DFT results

RPBE run on monoclinic double perovskite strontium yttrium niobate finished: electronic permittivity = 4.54
DFT (LDA) run on spinel zinc chromite finished: electronic permittivity = 7.16
PBE0 run on orthorhombic antimony trisulfide finished: electronic permittivity = 8.71 [expt.: electronic permittivity = 7.2 (in the basal plane, 320 K, infrared reflectance)]
DFT (LDA) run on potassium iodide (space group Fm-3m, no. 225) finished: electronic permittivity = 3.12 [expt.: electronic permittivity = 2.69 (NaCl structure, square of refractive index)]
BLYP run on orthorhombic perovskite terbium orthoferrite finished: electronic permittivity = 11.7 [expt.: electronic permittivity = 4.82 (orthorhombic perovskite, single crystal, along a, 300 K, infrared reflectivity fit)]
RPBE run on rutile manganese(II) fluoride (space group P42/mnm, no. 136) finished: electronic permittivity = 2.68 [expt.: electronic permittivity = 2.25 (rutile, single crystal, along c, infrared reflectivity)]
BLYP run on scheelite-type barium molybdate (space group I41/a, no. 88) finished: electronic permittivity = 3.37
r2SCAN with independent particles and r2SCAN's gap run on celestine (strontium sulfate) (space group Pnma, no. 62), on the r2SCAN structure finished: electronic permittivity = 2.87
DFT-r2SCAN run on rhombohedral neodymium aluminate, on the r2SCAN+rVV10 structure finished: electronic permittivity = 4.25
DFT-r2SCAN run on zinc-blende gallium antimonide (space group F-43m, no. 216), on the r2SCAN+rVV10 structure finished: electronic permittivity = 15.2 [expt.: electronic permittivity = 14.4 (table mostly at 300 K)]
RPBE run on spinel zinc gallate (space group Fd-3m, no. 227) finished: electronic permittivity = 4.32 [expt.: electronic permittivity = 3.78 (single crystal, infrared ellipsometry)]
PBEsol+U run on T′-neodymium cuprate (remark: on the crystal relaxed again in that, with a U of 7 eV on Cu) finished: electronic permittivity = 6.93
r2SCAN with independent particles and r2SCAN's gap run on zinc-blende copper(I) chloride, on the r2SCAN structure finished: electronic permittivity = 4.71 [expt.: electronic permittivity = 3.6 (γ)]
revPBE+D3 run on 2H-MoSe2 (space group P63/mmc) finished: electronic permittivity = 15.1 [expt.: electronic permittivity = 17.1 (2H, in the basal plane, infrared reflectivity)]
r2SCAN with independent particles and HSE06's gap run on eulytite-type bismuth germanate, on the r2SCAN structure finished: electronic permittivity = 4.05 [expt.: electronic permittivity = 4.335 (cubic eulytite, single crystal, 300 K, IR reflectivity)]
PBEsol+U run on europium(III) tungstate (space group C2/c, no. 15) (remark: on the crystal relaxed again in that, with a U of 8.8 eV on Eu and 6.2 eV on W) finished: electronic permittivity = 4.18
DFT-r2SCAN run on lead hafnate (space group Pbam, no. 55), on the r2SCAN+rVV10 structure finished: electronic permittivity = 5.58
DFT-r2SCAN run on Bi4O9B2 (space group P21/c, no. 14), on the r2SCAN+D4 structure finished: electronic permittivity = 5.04
r2SCAN with independent particles and r2SCAN's gap run on aragonite CaCO3 (space group Pnma), on the r2SCAN structure finished: electronic permittivity = 2.96 [expt.: CaCO3 (R-3c): electronic permittivity = 2.17 (along c, infrared reflectance)]
DFT-PBE run on cadmium chromium sulfide thiospinel finished: electronic permittivity = 10.2 [expt.: electronic permittivity = 7.84 (295 K, infrared reflectance)]
PBE+D3 run on copper metaborate (space group I-42d, no. 122) finished: electronic permittivity = 4.95
r2SCANh run on Ca2InNbO6 (space group P21/c) finished: electronic permittivity = 4.17
PBE+U run on orthorhombic YFeO3 (space group Pnma) finished: electronic permittivity = 6.28
revPBE run on strontium gallate (space group P21/c, no. 14) finished: electronic permittivity = 3.36
PBE+D3 run on antimonselite (antimony selenide) finished: electronic permittivity = 21.5 [expt.: electronic permittivity = 13.7 (along a, 300 K, infrared reflectance)]
DFT (LDA) run on paraelectric SbSI (space group Pnma) finished: electronic permittivity = 12.1 [expt.: SbSI (phase not stated): electronic permittivity = 10 (along c, 295 K)]
revPBE+D3 run on wurtzite AlN (space group P63mc) finished: electronic permittivity = 4.48 [expt.: electronic permittivity = 4.6]
B3LYP run on wurtzite GaN (space group P63mc) finished: electronic permittivity = 5.19 [expt.: electronic permittivity = 5.4 (wurtzite)]
r2SCAN+U with independent particles and HSE06's gap run on chromia (space group R-3c, no. 167), on the r2SCAN+U structure finished: electronic permittivity = 5.11 [expt.: electronic permittivity = 6.5 (from n squared)]
DFT-r2SCAN run on zinc-blende aluminum phosphide, on the r2SCAN+rVV10 structure finished: electronic permittivity = 7.32 [expt.: electronic permittivity = 7.54]
DFT-r2SCAN run on weissbergite (TlSbS2) (space group P-1) finished: electronic permittivity = 8.39 [expt.: electronic permittivity = 10.732 (300 K, refractive index dispersion)]
BLYP run on corundum-type Ta2Mg4O9 finished: electronic permittivity = 3.75